Calculated properties

formula & symmetry & system & measured & functional & volume per atom [Å³/atom] \\
\hline
SnSe & F$\bar{4}$3m, No. 216 & - & SnSe (Fm-3m): volume = 27.27 Å³/atom (diffraction) & TM & 37.1 \\
Pt2Zn4AlSi & P-6m2 & - & - & r2SCAN & 15.3 \\
SrAlGeH & P3m1 & +2% biaxial strain in the (10-10) plane & - & SevenNet-0 (machine-learned potential) & 20.3 \\
WTa$_{2}$SiC$_{4}$ & P3m1, No. 156 & biaxial ε$_{∥}$ = +2.25%, (0001) plane & - & r2SCAN & 13.2 \\
Ni$_{2}$Ir$_{3}$La & P6/mmm, No. 191 & - & - & N12 & 16.0 \\
BiAlRbH & P3m1, No. 156 & - & - & r2SCAN & 28.1 \\
NiCo$_{2}$W & P4/mmm, No. 123 & under uniaxial strain of -1.2% in the [001] direction & - & r2SCAN & 11.4 \\
Ni$_{5}$Co$_{7}$ & Pmm2, No. 25 & under uniaxial strain of +1% in the [001] direction & - & EAM (force field) & 11.1 \\
C13H16Ru & P-1 & - & volume = 8.54 Å³/atom (100 K, diffraction) & PET-OMAD-S+D3(BJ) (machine-learned potential) & 7.9 \\
In$_{4}$Pt$_{3}$IrSr$_{2}$ & P$\bar{4}$m2, No. 115 & at 6 GPa & - & PET-OMAD-S (machine-learned potential) & 21.1 \\
Ru$_{2}$B$_{3}$ & P6$_{3}$/mmc, No. 194 & biaxial ε$_{∥}$ = -1%, (11$\bar{2}$0) plane & unstrained Ru2B3 (P63/mmc): volume = 9.36 Å³/atom (diffraction) & OFR2 & 9.2 \\
SnHfO$_{4}$ & P$\bar{3}$m1, No. 164 & - & - & r2SCAN+D3(BJ) & 13.5 \\
Co2PtPd & P4/mmm & +0.5% uniaxial strain along [001] & - & EAM (force field) & 13.0 \\
V$_{4}$Te$_{3}$Se$_{5}$ & Pm, No. 6 & - & - & SevenNet-l3i5 (machine-learned potential) & 22.7 \\
Co2NiIr2Al5 & P-1 & P-1 order & - & MACE-MPA-0 (machine-learned potential) & 12.7 \\
InAu$_{2}$Sc$_{3}$ & P4/mmm, No. 123 & - & - & SevenNet-l3i5 (machine-learned potential) & 21.0 \\
MgSiO3 post-perovskite & Cmcm & +1.2% uniaxial strain along [100] & unstrained MgSiO3 (Pbca): volume = 10.41 Å³/atom (diffraction) & HSE06 & 8.2 \\
HfZr2NiSi4 & Pm & -2.25% biaxial strain in the (010) plane & - & PBEsol & 15.7 \\
PbSi$_{3}$C$_{2}$Ge$_{2}$ & Cm, No. 8 & at 1.5 GPa & - & LDA & 17.1 \\
Ag$_{3}$Co$_{4}$ & R$\bar{3}$m, No. 166 & under uniaxial strain of -1.5% in the [11$\bar{2}$0] direction & - & EAM (force field) & 13.8 \\
Mn$_{2}$WGe & P4/mmm, No. 123 & biaxial ε$_{∥}$ = +2.25%, (001) plane & - & PBEsol & 12.8 \\
C20H20F6O4PS12 & P-1 & - & volume = 12.20 Å³/atom (293 K, diffraction) & r2SCAN+D3(BJ) & 11.7 \\
Pd$_{5}$AgCu$_{3}$ & I$\bar{4}$m2, No. 119 & - & - & PBEsol & 15.7 \\
Al$_{3}$Cu$_{3}$Ir & R3m, No. 160 & - & - & PET-MAD-S 1.6 (machine-learned potential) & 13.6 \\
CClSb & I4mm, No. 107 & - & - & MACE-MPA-0+D3(BJ) (machine-learned potential) & 38.3 \\
HfSn$_{3}$S$_{3}$Se$_{5}$ & P3m1, No. 156 & biaxial ε$_{∥}$ = -2%, (0001) plane & - & rev-vdW-DF2 & 24.2 \\
Ga$_{5}$FeRu$_{4}$ & P4/mmm, No. 123 & - & - & PBEsol & 13.1 \\
Ga$_{6}$Ni$_{2}$Co$_{3}$Rh & I4/mmm, No. 139 & biaxial ε$_{∥}$ = +1.5%, (110) plane & - & SevenNet-0 (machine-learned potential) & 12.5 \\
Ni$_{6}$HfGe$_{6}$ & P6/mmm, No. 191 & - & - & HSE06 & 13.2 \\
Al$_{4}$In$_{2}$CdLa & P4/mmm, No. 123 & under uniaxial strain of +3% in the [110] direction & - & LDA & 22.1 \\
C$_{8}$H$_{4}$Br$_{2}$O$_{2}$ & C2/c, No. 15 & - & volume = 13.29 Å³/atom (200 K, diffraction) & SevenNet-0+D3(BJ) (machine-learned potential) & 12.8 \\
C5H5F3GaN & P21/c & - & - & rVV10 & 10.5 \\